Y3Pd2 (P4/mbm) by SevenNet-l3i5 (machine-learned potential) (remark: without LO-TO splitting) -> highest optical phonon frequency at Γ 138 1/cm
CoNi2Al2 (I4/mmm) by MACE-MPA-0 (machine-learned potential) (remark: without LO-TO splitting) -> highest optical phonon frequency at Γ 310 1/cm
Zr4ZnGaC2 (P-6m2) by SevenNet-l3i5 (machine-learned potential) (remark: without LO-TO splitting) -> highest optical phonon frequency at Γ 489 1/cm
PtAg3 (C2/m) by EAM (force field) (remark: without LO-TO splitting) -> highest optical phonon frequency at Γ 195 1/cm
NaLi2AgI4 (I-42m) by PET-MAD-S 1.6+D3(BJ) (machine-learned potential) (remark: without LO-TO splitting) -> highest optical phonon frequency at Γ 296 1/cm
ordered Hg0.25Zn0.75S0.75Se0.25 (R3m) by DFT (PBEsol) (remark: without LO-TO splitting) -> highest optical phonon frequency at Γ 332 1/cm
ordered CdS0.4Se0.2Te0.4 (Cm) by MACE-MPA-0 (machine-learned potential) (remark: without LO-TO splitting) -> highest optical phonon frequency at Γ 254 1/cm
Hf3Mn2Fe (P4/mmm) by SevenNet-l3i5 (machine-learned potential) (remark: without LO-TO splitting) -> highest optical phonon frequency at Γ 250 1/cm
Hf2Zr7 (P-62m) by DFT (PBEsol) (remark: without LO-TO splitting) -> highest optical phonon frequency at Γ 162 1/cm
Ag2GaAl6 (C2/m) by PET-MAD-S 1.6 (machine-learned potential) (remark: doubtful; without LO-TO splitting) -> highest optical phonon frequency at Γ 290 1/cm
VWGe4 (P4/mmm) by SevenNet-l3i5 (machine-learned potential) (remark: without LO-TO splitting) -> highest optical phonon frequency at Γ 331 1/cm
double perovskite MgNd2TiO6 by rigid-ion Morse (force field) (remark: without LO-TO splitting) -> highest optical phonon frequency at Γ 744 1/cm
CsPtF6 (R-3m) by DFT (PBEsol) (remark: without LO-TO splitting) -> highest optical phonon frequency at Γ 617 1/cm; vs experiment: CsPtF6 (R-3): highest zone-centre phonon = 636 cm⁻¹ (Raman)
Ti3Ni3Ge2Si (P-62m) by PET-OMat-S (machine-learned potential) (remark: without LO-TO splitting) -> highest optical phonon frequency at Γ 365 1/cm
Ba3Al2GeSi (Imm2) by PET-MAD-S 1.6 (machine-learned potential) (remark: without LO-TO splitting) -> highest optical phonon frequency at Γ 350 1/cm
MnPd3Ga2 (P4/mmm) by DFT (PBEsol) (remark: without LO-TO splitting) -> highest optical phonon frequency at Γ 225 1/cm
LaRhPdGa2 (P4/nmm) by DFT (PBEsol) (remark: without LO-TO splitting) -> highest optical phonon frequency at Γ 246 1/cm
Fe2ZnAl (I-4m2) by PET-OMat-S (machine-learned potential) (remark: without LO-TO splitting) -> highest optical phonon frequency at Γ 312 1/cm
ordered Hg0.2Zn0.8Te (Imm2) by Stillinger-Weber (force field) (remark: without LO-TO splitting) -> highest optical phonon frequency at Γ 275 1/cm
In5GaTeSe5 (Cm) by rVV10 (remark: without LO-TO splitting) -> highest optical phonon frequency at Γ 232 1/cm
Hf4InSn (P4/mcc) by SevenNet-0 (machine-learned potential) (remark: without LO-TO splitting) -> highest optical phonon frequency at Γ 234 1/cm
Ti4Fe5Ga (P4/mmm) by PET-OMat-S (machine-learned potential) (remark: without LO-TO splitting) -> highest optical phonon frequency at Γ 372 1/cm
La5As4S (I4/mmm) by DFT (PBEsol) (remark: without LO-TO splitting) -> highest optical phonon frequency at Γ 223 1/cm
La2PdGa (P4/mmm) by DFT (PBEsol) (remark: without LO-TO splitting) -> highest optical phonon frequency at Γ 118 1/cm